We ran DFT (r2SCAN) on La3LuS4SeTe (P1) and found that its formation energy is -2.3 eV/atom.
When Au3AgZn4 (R-3m) (at 10 GPa) is calculated with AM05, the density of states within about 0.2 eV of the Fermi level is 0.225 states/eV per atom.
We ran DFT (PBEsol) on Cd2Sc (P6/mmm) and found that its formation energy is -0.3 eV/atom.
We ran PBEsol+SOC on Co3NbS4 (P-43m) (remark: not the ground state) and found that its magnetic moment is 0.7 μB/atom.
When Ga2Se2Te (I41md) (under uniaxial strain of -2% in the [001] direction) is calculated with MGGAC, the calculated band gap is 2.7 eV.
We ran HLE17 on AsNaSe3 (C2/m) and found that its calculated smallest direct gap is 1.271 eV.
We ran DFT-LDA on MgPtSc (Cmcm) and found that its calculated band gap is 0.0 eV.
When BeCd3S4 (P-43m) (under biaxial strain of +0.5% in the (001) plane) is calculated with hybrid DFT (HSE06), the calculated smallest direct gap is 2.758 eV.
When La2GaSi (Pmc21) is calculated with MACE-MPA-0 (machine-learned potential) (remark: without LO-TO splitting), the highest zone-center phonon is 237 cm-1.
We ran PET-OMat-S (machine-learned potential) on ordered TiPTe0.5Se0.5 (Imm2) (in the Zr2P2TeSe lattice) (remark: without LO-TO splitting) and found that its highest zone-center phonon is 406 cm-1.
When MnS8Ta3 (R-3m) is calculated with r²SCAN+rVV10, the density is 5.865 g/cm³, the mean distance to the nearest neighbour is 2.453 Å, the lattice constant a is 6.850 Å, the lattice constant c is 17.86 Å, the mean distance from Mn to its 6 nearest neighbours is 2.453 Å and the mean distance from Ta to its 6 nearest neighbours is 2.457 Å.
When AlIn3N3P (P3m1) is calculated with DFT (PBEsol), the lowest optical phonon at the zone centre (negative if imaginary) is 37.16 cm⁻¹.
We ran rVV10 on SnSe2 (R-3m) and found that its volume is 28 Å³/atom. In the lab, SnSe2 (P-3m1) shows a volume of 25.73 Å³/atom (diffraction).
We ran SevenNet-0 (machine-learned potential) on Hf2NiZr (P4/mmm) and found that its shear modulus (Hill average) is 4.97 GPa, its Young's modulus (Hill average) is 14.66 GPa, its elastic constant C11 is 116.5 GPa, its elastic constant C12 is 91.67 GPa, its elastic constant C13 is 95.61 GPa and its elastic constant C33 is 129.4 GPa.
When Au2Pt (C2/m) is calculated with DFT (r2SCAN), the lattice constant a is 9.072 Å, the lattice constant b is 4.033 Å, the lattice constant c is 5.781 Å, the density is 19.52 g/cm³, the mean distance to the nearest neighbour is 2.847 Å and the β of the conventional cell is 108.7 °.
We ran DFT (PBEsol) on RuV5 (Cmmm) (under biaxial strain of +0.75% in the (100) plane) and found that its density of states within about 0.2 eV of the Fermi level is 0.972 states/eV per atom, its energy relative to the unstrained cell is 1.341 meV/atom and its mean in-plane stress, positive in tension is 2.055 GPa.
When HfN2STi (I4mm) (under biaxial strain of -1% in the (001) plane) is calculated with hybrid DFT (HSE06), the volume is 18 Å³/atom.
We ran HSE12s on ordered Ba0.5Sr0.5Ni2 (Immm) (remark: doubtful: the average over energy may be far from the value at the Fermi level itself, and can even change the other way) and found that its density of states within about 0.2 eV of the Fermi level is 0.313 states/eV per atom.
We ran hybrid DFT (HSE06) on Co2PdPtSi2 (P4mm) and found that its density of states within about 0.2 eV of the Fermi level is 0.345 states/eV per atom, its shear modulus (Hill average) is 82.05 GPa, its Young's modulus (Hill average) is 219.8 GPa, its elastic constant C11 is 299.9 GPa, its elastic constant C12 is 179.4 GPa and its elastic constant C13 is 179.9 GPa.
We ran DFT (r2SCAN) on half-Heusler BiCoZr and found that its lattice constant a is 6.184 Å, its density is 10.09 g/cm³, its mean distance to the nearest neighbour is 2.678 Å, its shortest distance from Zr to its first shell of neighbours is 2.678 Å and its longest distance from Zr to its first shell of neighbours is 2.678 Å. As measured, it has a = 6.174 Å (polycrystal, X-ray diffraction).
When AlBGa4P6 (P3m1) is calculated with GFN1-xTB (tight binding), the volume is 21 Å³/atom.
When Pd3Pt2 (I4/mmm) (under biaxial strain of +1.5% in the (110) plane) is calculated with DFT (PBEsol) (remark: without LO-TO splitting), the highest zone-center phonon is 206 cm-1.
When zinc blende Si0.5Ge0.5 is calculated with AK13, the calculated smallest direct gap is 2.483 eV.
We ran PET-OMAD-S (machine-learned potential) on CdInPSe (R3m) (remark: without LO-TO splitting) and found that its highest zone-center phonon is 301 cm-1.
We ran DFT (PBEsol) on LaO8V2Y (I-4m2) (pressurized to 3 GPa) and found that its lowest optical phonon at the zone centre (negative if imaginary) is 47.06 cm⁻¹, its mean electronic relative permittivity is 4.345, its long-wavelength refractive index (mean over directions) is 2.084 and its birefringence (extraordinary less ordinary index) is 0.210.
We ran DFT (r2SCAN) on BAl2N3 (Cmc21) and found that its transverse speed of sound in a polycrystal is 7.056 km/s and its elastic Debye temperature is 1130 K.
When Hf2O7Ra2Sr (I4/mmm) is calculated with DFT (PBEsol) (remark: without LO-TO splitting), the highest zone-center phonon is 737 cm-1.
When Al4AsIn2Sb5 (P3m1) is calculated with DFT (PBEsol), the formation energy is -0.1 eV/atom.
We ran DFT (r2SCAN) on Rh3CuNi4 (P4/mmm) (on the lattice of Rh3CuAl4) and found that its calculated band gap is 0.0 eV.
We ran DFT (PBEsol) on K3SSc3Se2Te3 (Cm) ([100] axis strained by +1.6%, remaining dimensions unchanged) (remark: without LO-TO splitting) and found that its highest zone-center phonon is 266 cm-1.
We ran hybrid DFT (HSE06) on Al4As4CdTe (R3m) and found that its electron effective mass is 0.34 m_e.
We ran DFT (r2SCAN) on PdAg2 (P-3m1) (on the lattice of PdZn2) and found that its density of states within about 0.2 eV of the Fermi level is 0.286 states/eV per atom and its mean Fermi velocity is 9.871 10⁵ m/s.